PdAl2Cl8 (P21/c): calculated and measured properties

Density
- calculated, r2SCAN+rVV10: 2.51 g/cm³
- lab: 2.35 g/cm³ (single crystal, measured density)
- lab: 2.36 g/cm³ (single crystal, X-ray density from cell, X-ray diffraction)

Volume
- calculated, r2SCAN+rVV10: 26.67 Å³/atom
- lab: 28.45 Å³/atom (diffraction)